Simulation summary

1. Y₂Cu₃Si(102) surface (Pmm2, orthorhombic): r2SCAN surface formation energy 1.2 J/m^2
2. orthorhombic BiSbSe3 (Pnma): r2SCAN+rVV10 calculated density 6.66 g/cm³, decomposition energy (negative if stable) 10 meV atom⁻¹, atomization energy per atom 3.04 eV atom⁻¹
3. Lu₇ScW₈O₃₂ (C2, monoclinic): r2SCAN+U shear modulus 73 GPa, Young's modulus (Y) 192 GPa
4. Y₃₁RhAg₃₂ (Im3̄m, cubic): LDA shear modulus 26 GPa, Young's modulus (Y) 70 GPa
5. barium tetratitanate(001) surface (Pmmn, orthorhombic): r2SCAN+rVV10 electron affinity Eea calculated with a semilocal XC functional 4.35 eV, semilocal IP 7.59 eV
6. ScZr₁₁ (P6/mmm, hexagonal): r2SCAN surface energy γ of the lowest-energy face in its most stable termination 1.56 J/m^2, WF of the most easily formed facet in its most stable termination 3.17 eV
7. La4Ru2Cl (R-3m): r2SCAN+rVV10 net magnetic moment μ 0.0 μB per atom
8. Ga2O3 (Cc): r2SCAN+rVV10 shear modulus 26 GPa, Young's modulus (Y) 67 GPa [lab value: Ga2O3 (β, C2/m): shear modulus 88 GPa (Voigt average from measured single-crystal stiffnesses), Young's modulus 228 GPa (Voigt average from measured single-crystal stiffnesses)]
9. Ba₈HfTi₇O₂₄ (I4mm, tetragonal): HSE06 calculated bandgap 3.4 eV
10. CaHfIr (P4/nmm, tetragonal): r2SCAN incompressibility 73 GPa
11. CuZnGaSe₃ (Cm, monoclinic): r2SCAN calculated density 5.44 g/cm³, decomposition energy (negative if stable) 15 meV atom⁻¹, atomization energy per atom 3.28 eV atom⁻¹
12. NbPt₂ (Immm, orthorhombic): r2SCAN shear modulus 114 GPa, Young's modulus (Y) 299 GPa
13. Mg₂GaSbO₆ (R3, rhombohedral): r2SCAN net magnetic moment μ 0.0 μB per atom
14. double perovskite Ca₂FeMoO₆: r2SCAN mean atomic volume 11 Å^3/atom [lab value: volume 11.52 Å³/atom (diffraction)]
15. Na4SeS (P4/mmm): HSE06+D3 calculated minimum vertical gap between the valence and conduction bands 3.43 eV, calculated band gap with SOC 3.33 eV, calculated density 2.47 g/cm³, decomposition energy (negative if stable) 4 meV atom⁻¹
16. Rb₄Au₆Se₃S₂ (P31m, trigonal): r2SCAN+rVV10 net magnetic moment μ 0.0 μB per atom
17. WRu₃ (P6₃/mmc, hexagonal): r2SCAN incompressibility 335 GPa
18. MnCd₁₅Sn₁₆As₂₄P₈ (P1, triclinic): r2SCAN+rVV10 calculated density 5.44 g/cm³, decomposition energy (negative if stable) 11 meV atom⁻¹, atomization energy per atom 3.00 eV atom⁻¹, density of states at the Fermi energy 0.00 per eV per atom
19. Tb₂MgGe₂ (P4/mbm, tetragonal): PBEsol E_form -0.8 eV atom⁻¹
20. AlRuO₄ (P2₁/c, monoclinic), chlorine at an interstitial site (Clᵢ): r2SCAN relaxation volume Ω_rel of an interstitial chlorine atom 18.1 Å^3, change in total magnetic moment of the cell on adding one Cl atom 0.99 Bohr magnetons
21. Ag8PdGa7O16 (C2/m), (20-1) surface: r2SCAN surface formation energy 1.3 J/m^2
22. SrAu₂P₄ (Fddd, orthorhombic): r2SCAN incompressibility 48 GPa
23. Gd₁₁Al₂₀SbO₄₈ (F222, orthorhombic), gap: HSE06, wavelength: 589, thickness: 500: r2SCAN with independent particles and HSE06's gap, at 589 nm n at 589 nm (for ħω < direct Eg) 1.90, birefringence at 589 nm (if below the direct band gap) 0.003
24. In3AsSe3 (R3m): r2SCAN+rVV10 shear modulus 20 GPa, Young's modulus (Y) 52 GPa